Simulation summary

Experiment gives Cu2O (Pn-3m) a = 4.27 Å (diffraction) and a density of 6 g/cm³ (cubic). With PBEsol, we obtain for cuprite Cu2O a length of lattice vector a of 4.225 Å, a D_calc of 6.299 g/cc, a mean nearest-neighbour distance of 1.830 Å, a smallest first-neighbour distance of copper of 1.830 Å and a distance from copper to the furthest atom in its first coordination sphere of 1.830 Å.
With revTPSS, we obtain for AgCoNbRh (space group Pmmm, #47) (biaxially strained by +1% in the (001) plane) an average DOS within approximately ±0.2 eV of the Fermi level of 0.254 states/eV per atom and a Fermi-surface average of vF of 3.752 10⁵ m/s.
With PBE, we obtain for TiNbO4 (space group Cmmm) an average DOS within approximately ±0.2 eV of the Fermi level of 0.605 states/eV per atom.
In the lab, Ga0.75Al0.25As (alloy, F-43m) shows a band gap of 1.81 eV (film, 300 K, direct, reflectivity). Calculations on AlAs4Ga3 (space group Pm, #6) with HSE06 yield a calculated Eg^dir of 1.241 eV.
With PET-OMat-S (machine-learned potential), we obtain for NiAs-type CuSn (-4.5% axial strain along [0001] at fixed cross-section) (remark: without LO-TO splitting) a highest Γ-point phonon frequency of 263 1/cm.
With r2SCAN, we obtain for CuLiNbZr (space group Pmm2, #25) a volume per atom of 16.4 Å³/atom.
When unstrained MoTe2 (2H, P63/mmc) is measured, the band gap is 1.0 eV. Calculations on 2H-MoTe2 (space group P63/mmc) (+1.5% uniaxial strain along [11-20]) with HSE06 yield a calculated bandgap energy of 1.13 eV.
Calculations on C2Si3 (space group Imm2, #44) with PBEsol yield a formation energy of 0.30 eV atom⁻¹.
Calculations on GeN4SiZn2 (space group Pc, #7) with PBE+D3(BJ) yield an orientationally averaged effective hole mass (harmonic average) of 0.727 m_0.
With MACE-MPA-0+D3(BJ) (machine-learned potential), we obtain for AuNbO7Se2 (space group Cmcm, #63) a formation energy of -1.30 eV atom⁻¹.
Calculations on HfO4Sn (space group Cmmm, #65) (biaxially strained by +1.6% in the (001) plane) with PBEsol yield a distance from tin to the furthest atom in its first coordination sphere of 2.107 Å and an out-of-plane strain normal to (001) of -0.977 %.
With PET-OMAD-S (machine-learned potential), we obtain for BaF6Sn (space group R-3, #148) (biaxially strained by +1.5% in the (0001) plane) a volume per atom of 15.0 Å³/atom.
In the lab, unstrained BN (hexagonal, P63/mmc) shows a density of 2.2 g/cm³. In the lab, unstrained BN (hexagonal, graphite-like (B12), P63/mmc) shows a = 2.51, c = 6.69 Å. With rev-vdW-DF2, we obtain for hexagonal BN (uniaxial [0001] strain of -1.6%) a length of lattice vector a of 2.510 Å, a c of 6.443 Å, a D_calc of 2.345 g/cc, a mean nearest-neighbour distance of 1.449 Å, a smallest first-neighbour distance of nitrogen of 1.449 Å and a distance from nitrogen to the furthest atom in its first coordination sphere of 1.449 Å.
Calculations on Zr2TiSiO8 (space group Cmmm) with SevenNet-l3i5 (machine-learned potential) yield a lowest q = 0 optical phonon frequency ν_opt (minus sign if imaginary) of -48.31 1/cm.
Calculations on a freestanding sheet of MoNbS2Se2 with PBE yield an average DOS within approximately ±0.2 eV of the Fermi level of 0.548 states/eV per atom.
With PET-MAD-S 1.6 (machine-learned potential), we obtain for GePt2Si (space group Pmn21, #31) (biaxially strained by -1.5% in the (001) plane) a strain energy of 5.158 meV/atom and an average in-plane normal stress (+ tensile, − compressive) of -3.549 GPa.